Crystal  Symmetry  Case  Functional  Calculated minimum direct band gap [eV]  expt.
tetragonal AlPO4 (aluminum orthophosphate)  #82  under 12 GPa  AM05  6.614  -
cubic LiZnP (lithium zinc phosphide)  #216  under 3 GPa  GW (G0W0@PBE)  2.678  -
stishovite (silicon(IV) oxide)  #136  +2% uniaxial deformation along [100], cell otherwise fixed  TASK  7.639  unstrained SiO2 (P42/mnm): optical gap = 8.75 eV (single crystal, 290 K, optical absorption threshold)
B6O  R-3m  -3% biaxial strain in the (0001) plane, other dimensions held  HSE06@PBE  2.996  -
zincblende aluminium arsenide  #216  -  HSE06  2.866  smallest direct gap = 3.03 eV (zinc blende, 300 K)
orthorhombic InGaBP3  #44  lattice parameters set to InGaBAs3 values  PBEsol  0.382  -
tetragonal Al3BN2P2  #115  +0.8% [001] uniaxial strain  PBEsol  0.316  -
GaAl2PAs2  P3m1  -  HSE06@PBE  2.164  -